Calculated properties

Compound	Symmetry	Case	Theory	Remark	Calculated bandgap energy [eV]	measured
WSSe	Pm	-	HISS	-	1.55	WSSe (P3m1): optical gap = 1.89 eV (film, 1 layer, 4 K, reflectance contrast and photoluminescence)
La<sub>2</sub>InGa intermetallic	Fm-3m	(1 1 0) slab, d<sub>slab</sub> = 8.1 Å	rev-vdW-DF2	-	0.00	-
chalcopyrite CdSiP<sub>2</sub>(1 1 0) surface	-	d<sub>slab</sub> = 6.0 Å	HSE06	-	1.23	bulk CdSiP2 (chalcopyrite, I-42d): band gap = 2.2 eV (298 K)
SrIn<sub>2</sub>Bi intermetallic	-	(100)-oriented film, thickness: approx. 10 Å, indexing: ordered cell	LDA	-	0.00	-
LuBiO<sub>4</sub> (lutetium bismuth oxide)	P2<sub>1</sub>/c	(0 0 1) slab, d<sub>slab</sub> = 7.6 Å	HSE06	-	1.76	-
Hf2TaSSe5	Cm	sheet, 2 layers	HSE12s	-	0.00	-
Ti<sub>3</sub>In intermetallic	Pmmn	(1 0 0) slab, d<sub>slab</sub> = 11.8 Å	HSE06	-	0.00	-
Bi3SbS6	-	(110) film, about 8 Å thick (on the ordered crystal's own axes), with O for the outermost S	HSEsol	-	1.71	-
CoPS	Pmn2<sub>1</sub>	-	HISS	-	1.62	CoPS (pyrite-type derivative, tetragonal): band gap = 0.4 eV (298 K)
TaCoNi2	-	(100) film, about 7 Å thick, with Fe for the outermost Co	HSE06	-	0.00	-
TaW3	Immm	(010) surface, 9.0 Å film	optB86b-vdW	-	0.00	-
MgVN<sub>2</sub> (magnesium vanadium nitride)	R-3m	(11-20) slab, d<sub>slab</sub> = 8.7 Å	HSE06	doubtful	0.55	-
Al<sub>2</sub>CS(1 1 0) surface	I-42d	d<sub>slab</sub> = 8.9 Å	HISS	-	2.15	-
CaCoNiSi2	I-4m2	(100) surface, 7.7 Å film	HSE06	-	0.00	-
Ga3AlPSb3	P3m1	(11-20) surface, 10.5 Å film	LDA	-	0.86	-
Ca<sub>3</sub>N<sub>2</sub> (calcium nitride)	R-3c	(10-10) slab, d<sub>slab</sub> = 3.5 Å	sX-LDA	-	0.61	bulk Ca3N2 (α, anti-bixbyite, Ia-3): band gap = 1.55 eV
Fe<sub>2</sub>P (iron phosphide)	Pnma	(1 0 0) slab, d<sub>slab</sub> = 11.0 Å	rMS-RPBEl	-	0.00	bulk Fe2P (P-62m): band gap = 0 eV (metallic, no gap)
BaCrO<sub>4</sub> (barium chromium oxide)	I4<sub>1</sub>/amd	(1 0 0) slab, d<sub>slab</sub> = 3.9 Å	HSE06	-	4.51	bulk BaCrO4 (Pnma): band gap = 2.6 eV
YInSe<sub>3</sub> (yttrium indium selenide)	Cm	-	optB88-vdW	-	0.57	-
AlIn<sub>2</sub>N<sub>2</sub>As(1 0 0) surface	Imm2	d<sub>slab</sub> = 3.7 Å	HSE06	-	2.73	-
NbRh<sub>8</sub> intermetallic	I4/mmm	(1 0 0) slab, d<sub>slab</sub> = 8.1 Å	HISS	-	0.00	-
Hf2ZrCoCu2Al3	Amm2	(110) surface, 5.6 Å film	r2SCAN	-	0.00	-
RhCuAl intermetallic	Fmmm	-	r2SCAN	-	0.00	-
Ta<sub>2</sub>CrCo intermetallic	P4/mmm	-	HSE06	-	0.00	-